According to HSE06, As₃Ga₄Sb (P4̄3m) has a calculated minimum vertical gap between the valence and conduction bands of 0.83 eV and a calculated band gap in the presence of spin-orbit coupling of 0.67 eV. As measured, GaAs0.75Sb0.25 (alloy, F-43m) has a band gap of 1.08 eV (film, 300 K, photoemission).
According to r²SCAN+rVV10, Ba₂O₆PbU (Fm3̄m) has a cell volume per atom of 17.8 A^3/atom.
According to r²SCAN+rVV10, AlO₆Y₃ (Cmc2₁) has a ρ of 5.00 g/cm³, an energy above the lowest-energy combination of other phases of 22 meV atom⁻¹ and a crystal binding energy relative to isolated atoms of 7.17 eV per atom.
According to r²SCAN+U, B₄Ni₃O₁₀Zn (P1) has a shear modulus μ of 58 GPa and an elastic modulus of 153 GPa.
At the r2SCAN level, a (001) slab of AlScY (Cmcm) shows a surface energy σ of 1.25 J m-2.
At the HSE06 level, Cu₄O₃₂TeW₇Y₄ (P1) shows a calculated band gap in the presence of spin-orbit coupling of 2.22 eV, a ρ of 7.04 g/cm³ and an energy above the lowest-energy combination of other phases of 68 meV atom⁻¹.
At the r2SCAN level, B6As (R-3m) shows a bulk modulus K of 191 GPa. As measured, it has a bulk modulus of 150 GPa (powder, 300 K, synchrotron X-ray diffraction in a diamond anvil cell).
At the the study of a defect (r²SCAN, against HSE06's band edges) level, an antimony substitutional on tellurium in AlCuTe₂ (I4̄2d) shows a defect formation enthalpy at mid-gap EF under the growth conditions most favourable to the defect of 0.41 eV.
At the r2SCAN level, Pd3In7 (Im-3m) shows an E_form of -0.46 eV per atom. Experiment gives Pd3In7 (Im-3m) a formation enthalpy of -430 kJ/mol (300 K, high-temperature direct drop calorimetry).
According to r²SCAN+rVV10, a (041) slab of Ba₄Cu (Cmce) has a surface energy σ of 0.44 J m-2.
At the HSE06 level, BaCoO₂ (P3₁21) shows a calculated bandgap of 2.57 eV.
At the r2SCAN level, Ra2Y2O5 (Pbam) shows a depth of the in-gap state of the self-trapped hole of 1.48 eV and a hole self-trapping energy of 0.56 eV.
According to r2SCAN, As₁₆Cu₁₆Mg₁₅Sc (Pm) (non-spin-polarized) has a ρ of 5.57 g/cm³, a crystal binding energy relative to isolated atoms of 3.32 eV per atom and a density of states at the Fermi level of 0.18 per eV per atom.
At the r2SCAN level, MgPdZn₂ (Fm3̄m) shows an E_form of -0.37 eV per atom.
According to r²SCAN+rVV10, against HSE06's band edges, a nickel substitutional on germanium in chalcopyrite GeMgSb₂ has an acceptor charge transition level referenced to the VBM of 0.35 eV and a depth ΔE of the deepest defect level from the closer of Ec and Ev of 0.40 eV.
At the r²SCAN+rVV10 level, Bi₄Cd₃Sb₂ (P1̄) shows a cell volume per atom of 29.2 A^3/atom.
At the r²SCANh level, Cs₃I₇In₂ (C2/m) shows a calculated minimum vertical gap between the valence and conduction bands of 2.65 eV, a calculated band gap in the presence of spin-orbit coupling of 2.49 eV, a ρ of 3.63 g/cm³ and an energy above the lowest-energy combination of other phases of 56 meV atom⁻¹.
At the r2SCAN level, a (130) slab of K₂N₂Si (Ibam) shows a surface energy σ of 0.36 J m-2.
At the r2SCAN level, GaGe₂Li₅O₈ (P2₁) shows a shear modulus μ of 43 GPa and an elastic modulus of 109 GPa.
According to r²SCAN+rVV10, oP10-B₄Cr has a shear modulus μ of 282 GPa and an elastic modulus of 637 GPa.
At the r2SCAN level, Ba₂₄MnMo₇O₄₈ (P1) shows a bulk modulus K of 94 GPa.
According to r2SCAN, Al₅N₃O₃ (Pmm2) has a shear modulus μ of 71 GPa and an elastic modulus of 180 GPa.
According to r2SCAN, the (113) surface of Ag5Au4Zn2 (C2/m) has an electron work function of 4.67 eV.
At the r2SCAN level, the (110) surface of Cd3V2O8 (Pmc21) (remark: perhaps lowered by a distortion) shows a surface energy σ of 0.79 J m-2.